Simulation summary

Calculations on the (010) facet of ordered Mg₀.₂₅Cd₀.₇₅O [Amm2] (d_slab = 8.6 Å) with HSE yield a VBM depth below vacuum of 6.1 eV.

Calculations on a vanadium-on-Ta substitution in TaMoS₄ [P6̄m2] (on 1 of 4 sublattice sites) with PBE+D3(BJ) yield a DOS within ~0.4 eV of EF of 0.315 states/eV per atom, a spin polarization ratio near the Fermi energy of -7.06 %, a total spin moment ms of the cell of 1.539 Bohr magnetons and a maximum local spin moment of 0.840 Bohr magnetons.

Calculations on the (100) facet of Ni₃Fe [I4/mmm] (d_slab = 5.3 Å) with GGA-PBE yield a DOS within ~0.2 eV of EF of 1.247 states/eV per atom, a spin polarization ratio near the Fermi energy of -71.57 % and a maximum local spin moment of 3.044 Bohr magnetons.

With GGA-PBE, we obtain for a neutral Cu-on-In antisite in Ag3Cu2In [P-6m2] (24-atom cell) an average displacement of first-nearest-neighbor atoms away from the defect site of -0.079 Å and a largest host-atom relaxation distance of 0.186 Å.

Calculations on a (100) film of TaZrN (about 8 Å thick, with Nb for the outermost Zr) with GGA-PBEsol yield a DOS within ~0.2 eV of EF of 0.785 states/eV per atom.

Measurements on KSbO3 (R-3) find a volume of 15.11 Å³/atom (diffraction). With GGA-PBE, we obtain for KSbO3 [R-3] an atomic volume of 16 Å³/atom.

Calculations on the (010) facet of M'-yttrium tantalate (d_slab = 16.6 Å) with DFT-LDA (remark: doubtful: it includes the strain energy of another functional's geometry) yield a surface energy of 1.0 J m⁻².

Calculations on the (100) facet of LaIrGe₃ [I4mm] (d_slab = 6.7 Å) with rev-vdW-DF2 yield a DOS within ~0.2 eV of EF of 0.396 states/eV per atom.